Task: estimate the PBEsol result for the indium gallium aluminum antimonide In2GaAlSb4 (R3m).
Answer: volume 32 Å³ per atom

Q: What does PBEsol give for the cesium silver bromide Cs3AgBr2 (I4/mmm)?
A: The volume is 48 Å³ per atom.

Task: estimate the r2SCAN result for HgZn3SSe3 (Cm).
Answer: volume 23 Å³ per atom

Q: What does r²SCAN+D3(BJ) give for Ta2Sn2S7Se (P3m1)?
A: The volume is 22 Å³ per atom.

Q: What does HSE06 give for Ge5SSe3Te (R3m) (-1% biaxial strain in the (0001) plane)?
A: The volume is 23 Å³ per atom.

Task: estimate the r2SCAN result for Cd2GeTe4 (I-4).
Answer: volume 34 Å³ per atom

Q: What does PBEsol give for Mg2Zn3 (R-3m)?
A: The volume is 17 Å³ per atom.

Q: What does PBEsol give for Cd4HgS4Te (Imm2) (-2% biaxial strain in the (001) plane)?
A: The volume is 26 Å³ per atom.

Q: What does GFN1-xTB (tight binding) give for BP (P42/mnm)?
A: The volume is 13 Å³ per atom.
In the lab, BP (F-43m) shows a volume of 11.68 Å³/atom (diffraction).

Q: What does PBEsol give for AlNbO4 (P2/c)?
A: The volume is 10 Å³ per atom.

Task: estimate the HSE06 result for BaAg2SiS2Te2 (C2).
Answer: volume 28 Å³ per atom

Q: What does PBEsol give for LaNb2Ru3 (P4/mmm)?
A: The volume is 17 Å³ per atom.

Q: What does r2SCAN give for the strontium silver gold oxide Sr2AgAuO4 (C2/m)?
A: The volume is 16 Å³ per atom.

Q: What does r2SCAN give for MoRh2 intermetallic (Cmcm)?
A: The volume is 14 Å³ per atom.

Task: estimate the PBEsol result for V3Cr intermetallic (Immm).
Answer: volume 12 Å³ per atom

Q: What does r2SCAN give for Mn3Sn intermetallic (Fm-3m) (remark: not the ground state)?
A: The volume is 16 Å³ per atom.
Measurements on Mn3Sn (P63/mmc) find a volume of 15.77 Å³/atom (diffraction).

Q: What does PBEsol give for Hf2ZrTe3H6 (Cm)?
A: The volume is 13 Å³ per atom.

Task: estimate the r2SCAN result for the lanthanum gold selenide LaAuSe2 (Pnnm).
Answer: volume 29 Å³ per atom

Q: What does r²SCAN-L give for the sodium aluminum selenide NaAlSe2 (C2/c) (-1.6% biaxial strain in the (001) plane)?
A: The volume is 24 Å³ per atom.

Q: What does vdW-DF3-opt1 give for HfPt2SSe5 (P3m1)?
A: The volume is 21 Å³ per atom.

Task: estimate the PBEsol result for TiWN2 (I41/amd).
Answer: volume 10 Å³ per atom

Task: estimate the PET-OMat-S (machine-learned potential) result for EuAg3Ga intermetallic (I4mm) (remark: doubtful: it relaxed to a cell whose proportions differ from the given one's by over 8%).
Answer: volume 22 Å³ per atom

Task: estimate the LDA result for monoclinic Ga2S3 (Cc) (at 2 GPa).
Answer: volume 20 Å³ per atom
As measured, Ga2S3 (Cc) at ambient pressure has a volume of 21.34 Å³/atom (294 K, diffraction).

Q: What does SevenNet-l3i5 (machine-learned potential) give for the strontium lead tin telluride SrPb2SnTe4 (P2/m)?
A: The volume is 36 Å³ per atom.

Q: What does HSE06 give for Ni6SnPb intermetallic (Cmmm)?
A: The volume is 13 Å³ per atom.

Q: What does r2SCAN give for ZnHgSeTe (P3m1) (-1.5% biaxial strain in the (001) plane)?
A: The volume is 28 Å³ per atom.

Task: estimate the MACE-MPA-0 (machine-learned potential) result for HgAlTeBr (P3m1) (remark: doubtful: it relaxed to a cell whose proportions differ from the given one's by over 8%).
Answer: volume 39 Å³ per atom

Task: estimate the PBEsol result for Cd2GeSiBi4 (I-4).
Answer: volume 34 Å³ per atom

Task: estimate the HSE06 result for Cd3SnSeTe3 (R3m).
Answer: volume 36 Å³ per atom

Task: estimate the SG4 result for In5GaP4Sb2 (C222) (+0.5% uniaxial strain along [010]).
Answer: volume 27 Å³ per atom

Q: What does r2SCAN give for the sodium lithium telluride Na3LiTe2 (P-4m2)?
A: The volume is 30 Å³ per atom.

Task: estimate the HSE06 result for AgCoZnGa intermetallic (F-43m).
Answer: volume 15 Å³ per atom